According to SevenNet-l3i5 (machine-learned potential), the zinc chromium silicide ZnCrSi (#5) has a bulk modulus of 123 GPa. According to PET-MAD-S 1.6 (machine-learned potential), alpha-gallium sesquioxide (#167) has a bulk modulus of 222 GPa. In the lab, it shows a bulk modulus of 220 GPa (powder, synchrotron X-ray diffraction in a diamond-anvil cell). At the CHGNet 0.3.0 (machine-learned potential) level, Cu3Au-type InPt₃ shows a bulk modulus of 184 GPa. According to MACE-MPA-0 (machine-learned potential), Ir₇PtGe₇Si (#8) has a bulk modulus of 172 GPa. According to SevenNet-l3i5 (machine-learned potential), the yttrium scandium gallium nitride YScGaN₃ (#156) has a bulk modulus of 187 GPa. According to MACE-MPA-0 (machine-learned potential), the lead niobium oxide PbNbO₃ (#221) has a bulk modulus of 176 GPa. At the r2SCAN level, the tantalum nickel silicide TaNiSi (#216) shows a bulk modulus of 202 GPa. According to PET-OMat-S (machine-learned potential), Al2AsSb (P-4m2) (on the lattice of Ga2AsSb) has a bulk modulus of 56 GPa. At the PET-OMat-S (machine-learned potential) level, intermetallic AlCoPtNi (#47) shows a bulk modulus of 180 GPa. According to PBEsol, IrCuAl (F-43m) has a bulk modulus of 173 GPa. At the PET-OMat-S (machine-learned potential) level, WGeSi (#107) shows a bulk modulus of 188 GPa. According to PBE+D3(BJ), 1T-vanadous chloride (#164) (remark: not the ground state) has a bulk modulus of 28 GPa. In experiments on it, the bulk modulus is 22.5 GPa.